Calculations on RuBiSe (space group #14) with PBEsol (remark: without LO-TO splitting) yield a highest zone-center phonon frequency of 281 cm⁻¹.
Calculations on AuBO₂ (space group #9) (at the lattice parameters of AgBO₂) with HSE06 yield a calculated smallest direct gap of 1.815 eV.
Calculations on Na₂LaBiS₄ (space group #10) with PBEsol yield a volume of 24.1 Å³ per atom.
With HISS, we obtain for Mg₃Hf₅ZrN₃ (space group #8) a calculated band gap of 0.00 eV.
With r2SCAN+D3(BJ), we obtain for TiSe₂ (space group #186) (+1.6% biaxial strain parallel to (0001), zero out-of-plane strain) a calculated band gap of 0.00 eV. Experimentally, unstrained TiSe2 (1T, normal state (1x1x1), P-3m1) has a band gap of 0.07 eV (300 K, earlier equilibrium experiments).
With LDA, we obtain for MgLaNi2As2 (space group P-3m1) a formation energy of -0.84 eV per atom.
Calculations on PbBi2S4 (space group R-3m) with mBEEF yield a hole mass (harmonic mean over directions) of 0.648 m_e.
Calculations on NaBaAgSnS₄ (space group #82) with PET-OMat-S (machine-learned potential) yield a formation energy of -0.98 eV per atom.
With HSE06+D3, we obtain for HfPtS₄ (space group #164) (biaxial ε∥ = +2%, (0001) plane) a calculated band gap of 1.53 eV.
Calculations on Mg₂Si₂PSbAs₂ (space group #5) (biaxial ε∥ = +1.5%, (001) plane) with vdW-DF3-opt1 yield a calculated smallest direct gap of 0.984 eV.
Calculations on MgAu2Se4 (space group I41/a) with r2SCAN+rVV10 (remark: doubtful: it includes the strain energy of another functional's geometry) yield a formation energy of -0.45 eV per atom.
Calculations on PtTe₅ (space group #10) (+2.25% shear, axes [010] and [100]) with PET-OMat-S (machine-learned potential) yield a lowest optical phonon at the zone centre (negative if imaginary) of 32.33 cm⁻¹.
Calculations on Hf₂H₄SeS₃ (space group #8) with RPA@r2SCAN yield a formation energy of -1.02 eV per atom.
With PBEsol, we obtain for rutile SnO₂ (space group #136) (biaxial ε∥ = +3%, (100) plane) (remark: without LO-TO splitting) a highest zone-center phonon frequency of 708 cm⁻¹. In experiments on unstrained SnO2 (rutile, P42/mnm), the highest zone-centre phonon is 777 cm⁻¹ (single crystal, B2g mode).
With LAK, we obtain for WPtCd (space group #129) (biaxial ε∥ = +1.5%, (001) plane) a density of states within about 0.2 eV of the Fermi level of 0.478 states/eV per atom.
With SevenNet-l3i5 (machine-learned potential), we obtain for ZnLa₃O (space group #221) (at the lattice parameters of MgLa₃O) (remark: without LO-TO splitting) a highest zone-center phonon frequency of 278 cm⁻¹.
Calculations on NiCuAl₂ (space group #187) with PBEsol yield a formation energy of -0.31 eV per atom.
Calculations on InAu₂Sb (space group #166) with r2SCAN yield a formation energy of -0.11 eV per atom.
Calculations on AuCu2In (space group P4/mmm) with HSE06 (remark: doubtful: it includes the strain energy of another functional's geometry) yield a formation energy of -0.11 eV per atom.
Calculations on HfCr₅Ga₂ (space group #115) with SOGGA yield a density of states within about 0.2 eV of the Fermi level of 0.834 states/eV per atom.
With optB88-vdW, we obtain for Ta₂AuAl (space group #35) a formation energy of -0.16 eV per atom.
With HSE06, we obtain for Sn₄Si₃C (space group #156) (biaxial ε∥ = +1.5%, (0001) plane) a density of states within about 0.2 eV of the Fermi level of 0.072 states/eV per atom, an energy relative to the unstrained cell of 5.309 meV/atom and a mean in-plane stress, positive in tension of 2.288 GPa.
Calculations on Ir₂MnGa (space group #123) with MACE-MPA-0 (machine-learned potential) yield a volume of 14.1 Å³ per atom.
Calculations on Sc₃Ag₂Zn (space group #123) with LDA yield a formation energy of -0.34 eV per atom.
Calculations on K₂CdGeS₄ (space group #82) with PBEsol yield a lowest optical phonon at the zone centre (negative if imaginary) of 58.11 cm⁻¹, a mean electronic relative permittivity of 4.672, a long-wavelength refractive index (mean over directions) of 2.162 and a birefringence (extraordinary less ordinary index) of -0.101.
With HSE06, we obtain for CaTiPt2In (space group I-4m2) a calculated band gap of 0.00 eV.
With DSH, we obtain for rhombohedral BiFeO₃ (biaxial ε∥ = -2%, (101̄0) plane) a net magnetic moment of 0.00 μB per atom. In experiments on BiFeO3 (perovskite), the saturation moment per atom is 0.01 μB (in a saturating field, 5 K, weak ferromagnetism of canted antiferromagnet, epitaxial film, SQUID magnetometry).
With TASK, we obtain for Mg2Al2S2Se3 (space group P-3m1) (-1.5% uniaxial strain along [1-100]) a calculated band gap of 2.65 eV.
With MACE-MPA-0 (machine-learned potential), we obtain for In₅P₂AsSb₂ (space group #160) a lowest optical phonon at the zone centre (negative if imaginary) of 26.06 cm⁻¹.
With HSE06, we obtain for Gd2BiO2 (space group I4/mmm) (+0.5% uniaxial strain along [001]) a volume of 21.0 Å³ per atom.
Calculations on Sr₃Ag₂Cu₂P₄ (space group #164) with AM05 yield a formation energy of -0.59 eV per atom.
Calculations on BaCaNi (space group #11) with LDA yield a formation energy of -0.09 eV per atom.